[optB88-vdW] cubic perovskite barium titanate: cell volume per atom = 13.0 Å^3/atom [expt.: volume = 13.61 Å³/atom (diffraction)]
[GLLB-SC] trigonal Ga₅AlP₆ (space group #156), under uniaxial strain of +0.5% in the [1-100] direction (remark: doubtful): CBM effective mass = 0.19 m_0
[PBEsol] tetragonal bismuth oxyselenide (space group #139), -2.4% [001] uniaxial strain, lateral dimensions fixed: calculated band-gap energy = 0.42 eV
[MACE-MPA-0 (machine-learned potential)] SnPbZr2O6 (space group P4/mmm) (remark: without LO-TO splitting): top zone-centre optical mode = 736 cm⁻¹
[optB88-vdW] orthorhombic SbNbF₈ (space group #65): cell volume per atom = 14.4 Å^3/atom
[PBEsol+D3] tetragonal AlBN₂ (space group #115) (remark: doubtful): orientationally averaged effective hole mass (harmonic average) = 0.720 m_0
[PBEsol] tetragonal SrAl₂ZrO₆ (space group #121): orientationally averaged effective hole mass (harmonic average) = 0.976 m_0
[PBE] trigonal zinc silicon nitride (space group #156), pressure: 4.5 GPa: frequency of the lowest Γ-point optical mode (negative values denote imaginary frequencies) = 161.3 cm⁻¹
[r2SCAN+D3(BJ)] trigonal Al₄Se₃S (space group #156): bulk modulus = 32 GPa
[PET-OMat-S (machine-learned potential)] zuktamrurite (iron diphosphide): cell volume per atom = 12.7 Å^3/atom
[PBEsol] hexagonal YMg₂ (space group #191): Fermi-level density of states = 0.704 states/eV per atom, mean Fermi velocity ⟨vF⟩ = 4.553 10⁵ m/s
[PBE] hexagonal BaTiS3 (space group P63/mmc): cell volume per atom = 23.5 Å^3/atom [expt.: volume = 22.92 Å³/atom (diffraction)]
[PBEsol] Ag6ScAl5O12 (space group P-31m): ΔHf = -2.09 eV atom⁻¹
[MACE-MPA-0 (machine-learned potential)] cubic TaMo₃C₄ (space group #221): frequency of the lowest Γ-point optical mode (negative values denote imaginary frequencies) = -136.9 cm⁻¹
[LDA] orthorhombic SnSiO₄ (space group #65): cell volume per atom = 9.7 Å^3/atom
[PBEsol] fluorite-type strontium chloride (space group #225): total-energy difference E − E_Pnnm = -56.82 meV per atom
[Stillinger-Weber (force field)] trigonal Cd₄S₃Te (space group #156): cell volume per atom = 26.9 Å^3/atom
[LDA] hexagonal MoNi (space group #187): ΔHf = 0.13 eV atom⁻¹
[SevenNet-l3i5 (machine-learned potential)] Na3CaBiSe4 (space group P-43m): arithmetic mean of the Voigt and Reuss shear moduli = 6.59 GPa, Hill Young's modulus EH = 18.30 GPa, c11 = 40.57 GPa, c12 = 20.75 GPa, c44 = 4.99 GPa, Poisson's ratio (Voigt–Reuss–Hill average) = 0.389
[SCAN] orthorhombic Ge₃N₂O₃ (space group #36): calculated band-gap energy = 1.74 eV
[Tersoff (force field)] orthorhombic Ge₃Si₁₁ (space group #44), pressure: 3 GPa: cell volume per atom = 19.9 Å^3/atom
[PBEsol] Ge3Sn3N8 (space group Pm): density ρ = 5.662 g cm⁻³, mean distance to the closest neighbouring atom = 1.894 Å, cell parameter a = 8.396 Å, length of lattice vector b = 3.248 Å, unit-cell edge length c = 8.425 Å, β (conventional cell) = 118.9 deg
[rigid-ion Morse (force field)] tetragonal Ba₃Fe₂O₆ (space group #139) (remark: without LO-TO splitting): top zone-centre optical mode = 600 cm⁻¹
[PBE] monoclinic TiNi₃Si₃Ge (space group #6): cell volume per atom = 13.5 Å^3/atom
[WC] orthorhombic CaZn₃O₄ (space group #38): bulk modulus = 121 GPa
[PW91] AlB2-type hafnium diboride (space group #191), +1.6% isotropic strain within the (0001) plane: density of states N(E) averaged over approximately EF ± 0.2 eV = 0.110 states/eV per atom, energy relative to the unstrained structure = 8.725 meV per atom, avg. in-plane stress (+ = tension) = 8.954 GPa
[PET-OMAD-S (machine-learned potential)] LuScIn2N4 (space group Cm): ΔHf = -0.82 eV atom⁻¹
[PBEsol] 21R-SiC (space group R3m), +1% uniaxial strain along [0001]: cell parameter a = 3.078 Å, unit-cell edge length c = 53.42 Å, density ρ = 3.190 g cm⁻³, mean distance to the closest neighbouring atom = 1.889 Å, distance from silicon to the closest atom in its first coordination shell = 1.888 Å, maximum first-shell bond length around silicon = 1.908 Å [expt.: unstrained SiC (21R, R3m): a = 3.08, c = 52.89 Å; unstrained SiC (hexagonal, P63mc): density = 3.21 g/cm³ (293 K)]
[PBEsol] TeSe3 (space group P4/mmm), -0.8% uniaxial strain along [001]: mean Fermi velocity ⟨vF⟩ = 12.83 10⁵ m/s, energy relative to the unstrained structure = 0.934 meV per atom, σ_uniaxial (tensile > 0) = -1.197 GPa
[PBE] monoclinic YScGa₄N₆ (space group #8), -2.4% isotropic strain within the (001) plane: CBM effective mass = 0.42 m_0
[HSE06] stannite Cu₂HgSnSe₄: calculated direct band gap = 0.283 eV [expt.: band gap = 0.17 eV (tetragonal)]
[MACE-MPA-0 (machine-learned potential)] rhombohedral NbSn₃S₈ (space group #166): arithmetic mean of the Voigt and Reuss shear moduli = 21.93 GPa, Hill Young's modulus EH = 55.68 GPa, c11 = 75.48 GPa, c12 = 25.42 GPa, c13 = 19.76 GPa, c33 = 81.17 GPa